First-principles data

## tetragonal PbSrSn2O6 (I-42m, #121)
r2SCAN meta-GGA results
theoretical lowest direct bandgap: 2.671 eV

## orthorhombic ordered Hf0.25Zr0.75O2 (Pmm2, #25), uniaxial strain ∥ [010]: -1.6%
HSE06@PBE results
theoretical lowest direct bandgap: 6.252 eV

## tetragonal BaPbTi2O6 (I4mm, #107)
GW (G0W0 from PBE) results
theoretical lowest direct bandgap: 3.675 eV

## tetragonal LaOF (P4/nmm, #129), -3.6% strain along the [110] axis, no transverse cell relaxation
HSE06@PBE results
theoretical lowest direct bandgap: 7.071 eV

## trigonal Cu2GaAlO4 (P-3m1, #164)
B3LYP results
theoretical lowest direct bandgap: 4.398 eV

## zircon-type ZrSiO4, +3% equibiaxial strain in (100), other strain components zero
rev-vdW-DF2 results
theoretical lowest direct bandgap: 4.327 eV

## trigonal In5GaN6 (P3m1, #156), uniaxial strain ∥ [0001]: -0.5%
HSE06 hybrid DFT results
theoretical lowest direct bandgap: 0.759 eV

## rhombohedral CdInGaO4 (R3m, #160), cell parameters taken from CdInAlO4
r2SCAN meta-GGA results
theoretical lowest direct bandgap: 1.296 eV

## orthorhombic YScInN3 (Imm2, #44)
WC results
theoretical lowest direct bandgap: 1.491 eV

## trigonal ordered Mg0.25Zn0.75O (P3m1, #156)
HSE06@PBE results
theoretical lowest direct bandgap: 2.817 eV
expt.: Mg0.25Zn0.75O (alloy, P63mc): band gap 3.83 eV (film, optical absorption)

## W2SSe3 (P-3m1), P-3m1 order with 5% unlike pairs
SCAN results
theoretical lowest direct bandgap: 1.543 eV

## SnSiSSe3, sheet
r2SCAN meta-GGA results
theoretical lowest direct bandgap: 0.995 eV

## monoclinic TaNbO5 (P21/m, #11), +0.8% equibiaxial strain in (001)
HSE06@PBE results
theoretical lowest direct bandgap: 4.856 eV

## Zn2SeS (P3m1)
HSE06 hybrid DFT results
theoretical lowest direct bandgap: 2.715 eV

## Ba2ZrTiO6 (P4/mmm), +2% biaxial strain in the (001) plane, other dimensions held
DFT (PBE) results
theoretical lowest direct bandgap: 2.231 eV

## rhombohedral ordered AlAs0.75Sb0.25 (R3m, #160)
DFT (PBE) results
theoretical lowest direct bandgap: 0.913 eV

## monoclinic Sc2YGa3N6 (Cm, #8)
DFT (PBE) results
theoretical lowest direct bandgap: 0.967 eV

## orthorhombic SbTaCl8 (Cmmm, #65), under 0.5 GPa
HSE06@PBE results
theoretical lowest direct bandgap: 2.167 eV

## HGaO2 (Pnnm)
HSE06@PBE results
theoretical lowest direct bandgap: 5.143 eV
expt.: HGaO2 (Pnma): band gap 4.9 eV (nanostructure, UV-vis absorption)

## sphalerite ZnTe, -1.5% equibiaxial strain in (001)
GW (G0W0 from PBE) results
theoretical lowest direct bandgap: 1.989 eV
expt.: unstrained ZnTe (F-43m): band gap 2.26 eV (298 K)

## monoclinic La3AgAu2O6 (C2/m, #12)
DFT (PBEsol) results
theoretical lowest direct bandgap: 2.616 eV

## orthorhombic Sc2PbSnO6 (Pmm2, #25)
LAK results
theoretical lowest direct bandgap: 1.749 eV

## lonsdaleite (C) (P63/mmc, #194), under 6 GPa
GW (G0W0 from PBEsol) results
theoretical lowest direct bandgap: 6.666 eV
expt.: C (Fd-3m) at ambient pressure: smallest direct gap 7.3 eV (ultraviolet reflectance with Kramers-Kronig analysis)

## rhombohedral BaSrTi2O6 (R3m, #160)
DFT (PBE) results
theoretical lowest direct bandgap: 2.154 eV
expt.: BaSrTi2O6 (alloy, Pm-3m): smallest direct gap 3.96 eV (film, optical transmittance)

## B-Ta2O5, +2.25% equibiaxial strain in (010), other strain components zero
HSE06@PBE results
theoretical lowest direct bandgap: 4.961 eV
expt.: unstrained Ta2O5 (Amm2): band gap 4.0 eV (powder, diffuse reflectance)

## orthorhombic ordered Sn0.5Ge0.5S (Pmn21, #31)
HSE06 hybrid DFT results
theoretical lowest direct bandgap: 1.804 eV

## B5N2P2As (Cm)
DFT (PBE) results
theoretical lowest direct bandgap: 0.226 eV

## Ga2Al3P5 (I-4m2), at 1.5 GPa
HSE06 hybrid DFT results
theoretical lowest direct bandgap: 2.314 eV

## trigonal Zn2SnSe2Te (P3m1, #156), under 1.5 GPa
HSE06@PBE results
theoretical lowest direct bandgap: 0.791 eV

## rhombohedral ordered KCl0.75Br0.25 (R-3m, #166), +3% equibiaxial strain in (0001)
DFT (PBEsol) results
theoretical lowest direct bandgap: 4.559 eV

## rhombohedral RbAsF6 (R-3, #148), -2.4% strain along the [0001] axis, no transverse cell relaxation
HSE06@PBE results
theoretical lowest direct bandgap: 7.644 eV

## orthorhombic K2Te3 (Pnma, #62), +0.75% equibiaxial strain in (001)
DFT (PBE) results
remark: doubtful: the k-points may have missed a band edge, or a crossing of bands
theoretical lowest direct bandgap: 0.678 eV